Calculated properties

At the r2SCAN, from the optical spectrum level, FeCo2Si6 (P-3m1) shows an intraband plasma frequency of 4.73 eV.
According to G0W0 with spin-orbit coupling, Sr3PbSeS3 (P4/mmm) has a computed band gap of 1.20 eV.
According to isotropic Eliashberg theory in r2SCAN, YMg3Rh (P21/m) has a T_c (isotropic Migdal–Eliashberg) of 0.0 K.
According to a fit to the RPA's screening (on r2SCAN's bands), LiAl2AsS2 (I-4m2) has an inverse screening radius of 1.20 Å⁻¹.
At the r2SCAN, from the Fermi surface level, TiNbC2 (I41/amd) shows a mean plasma energy ħω_p of 5.50 eV.
According to r2SCAN with the gap of HSE06, with independent particles, BaCa2SbN (P63/mmc) has an extinction coefficient k of the film at 248 nm of 2.30 and a film refractive index at 248 nm of 2.20.
At the r2SCAN+rVV10 level, LiMgTiWO6 (R3) shows a ħω_p,a of 1.78 eV, a b-axis plasma frequency of 1.78 eV, an ω_p (E ∥ c) of 2.43 eV and a plasma frequency maximized over polarization directions of 2.43 eV.
At the optB86b-vdW level, Pb2SiAs (P-3m1) shows a magnetic moment of 0.00 Bohr magnetons per atom.
According to r2SCAN meta-GGA, Mg13Se7S6 (R-3m) has a computed band gap of 2.59 eV.
According to HSE06 hybrid DFT, Ge5P12S5 (Pm) has a computed min. direct gap of 0.98 eV.
At the r2SCAN+U level, CuTiO3 (Cc) shows a shear modulus G of 54 GPa and a tensile modulus of 146 GPa.
According to anisotropic Eliashberg theory in r2SCAN, YZr6NbN8 (Fm-3m) has an anisotropic Migdal–Eliashberg critical temperature T_c calculated with r²SCAN of 17.1 K.
At the r2SCAN+U level, Cu3Nb7O19 (C2) shows a computed band gap of 1.33 eV.
According to r2SCAN+rVV10, Tl3VO4 (Imm2) has a pressure coefficient of the mean refractive index of 46.09 10⁻³ per GPa, a max. stress optical coefficient (SOC) of 71.51 per TPa, a maximum M_2 (longitudinal acoustic mode) of 250.00 10⁻¹⁵ s³/kg and a maximum Brillouin figure of merit n⁷p²/(ρv) of 2028.5 10⁻⁹ m² s/kg.
At the r2SCAN meta-GGA level, CaYHf2N4 (Imma) shows a shear modulus G of 157 GPa and a tensile modulus of 376 GPa.
At the r2SCAN+U level, FeIn3O6 (Ia-3) shows a magnetic moment of 0.00 Bohr magnetons per atom.
According to r2SCANh, Pb4TiSn2TeO13 (P21) has a magnetic moment of 0.00 Bohr magnetons per atom.
At the r2SCAN meta-GGA level, HfTiN2 (P63/mmc) shows a theoretical density of 10.03 g/cm³, an E_compound − E_competing phases of 54 meV per atom, a cohesive energy (E_coh) of 7.03 eV per atom and a DOS(E_F) of 0.26 per eV per atom.
According to r2SCAN+rVV10, Ba10O9 (P4/mmm) has a theoretical density of 5.96 g/cm³, an E_compound − E_competing phases of 26 meV per atom, a cohesive energy (E_coh) of 5.18 eV per atom and a DOS(E_F) of 0.21 per eV per atom.
According to r2SCAN meta-GGA, TlSe-type TlInS2 (I4/mcm) has a shear modulus G of 13 GPa and a tensile modulus of 34 GPa.
According to Boltzmann equation in PET-MAD, on a structure that the potential relaxed and DFT didn't, Cu2BeSiSe4 (I-4) (temperature: 300) has an isotropic average of the lattice thermal conductivity κ_l at room temperature from MLP-based BTE calculations of 5.80 W m-1 K-1, a lattice thermal conductivity along the most conductive direction at room temperature from the Boltzmann transport equation with a machine-learned potential of 5.87 W m-1 K-1, a lattice thermal conductivity along the least conductive direction at room temperature (BTE, machine-learned potential) of 5.76 W m-1 K-1, a lattice thermal conductivity anisotropy ratio κ_max/κ_min at room temperature (BTE, machine-learned potential) of 1.02, a direction-averaged LTC in the isotopically pure limit at room temperature (MLP-based phonon BTE) of 5.86 W m-1 K-1 and an average phonon broadening relative to mode frequency at room temperature from the BTE with a machine-learning force field of 1.72 %.
According to r2SCAN meta-GGA, FeCo3Ni4 (Amm2) has a shear modulus G of 104 GPa and a tensile modulus of 270 GPa.
At the r2SCAN+U level, Ca5Mg4V6O24 (I4122) (temperature: 300) shows a κ_L along c at room temperature (r2SCAN+U, phonon BTE) of 2.76 W m-1 K-1.
At the r2SCAN meta-GGA level, Sr2PtSb2 (Cmc21) shows a V/N of 30.5 A^3/atom.
At the Boltzmann equation in r2SCAN+U level, SmBiV2W2O12 (Pc) shows a proportion of κ_lat due to intermode phonon tunnelling at room temperature (Boltzmann transport, r²SCAN+U) of 15.30 % and a r2SCAN+U average phonon linewidth-to-frequency ratio at room temperature of 2.1 %.
According to r2SCAN+rVV10, SrPbTi2O6 (I4mm) has a heat of formation of -3.06 eV per atom.
At the r2SCAN meta-GGA level, Ag2MnO3 (C2/m) shows a magnetic moment of 0.00 Bohr magnetons per atom.
At the DFT (PBEsol) level, rock-salt ZrN shows a bulk modulus B of 270 GPa. Experimentally, it has a bulk modulus of 216 GPa (single crystal, from measured single-crystal elastic constants).
At the r2SCAN meta-GGA level, YBiO4 (110) (P2/c) shows a γ_surf of 1.02 J/m².
According to HSE06 hybrid DFT, ZrRuOsSn (F-43m) has a computed band gap of 0.82 eV.
According to r2SCAN+U, LiCo4GaO8 (R-3m) has a lattice thermal conductivity along the a axis at room temperature from the Boltzmann transport equation with r2SCAN+U of 59.92 W m-1 K-1, a b-axis lattice thermal conductivity κ_l at room temperature from Boltzmann transport theory at the r²SCAN+U level of 59.92 W m-1 K-1, a κ_L along c at room temperature (r2SCAN+U, phonon BTE) of 60.43 W m-1 K-1, a r2SCAN+U Boltzmann-transport lattice thermal conductivity κ_l along the highest-κ direction at room temperature of 60.43 W m-1 K-1, a thermal-conductivity-weighted median phonon mean free path Λ_50 at room temperature (Boltzmann transport, r2SCAN with Hubbard U) of 249.4 nm and an average lattice thermal conductivity of the isotopically pure crystal at room temperature (BTE, r2SCAN+U) of 60.89 W m-1 K-1.
According to HSE06 hybrid DFT, Ca2MgAs2 (Cmc21) has a magnetic moment of 0.00 Bohr magnetons per atom.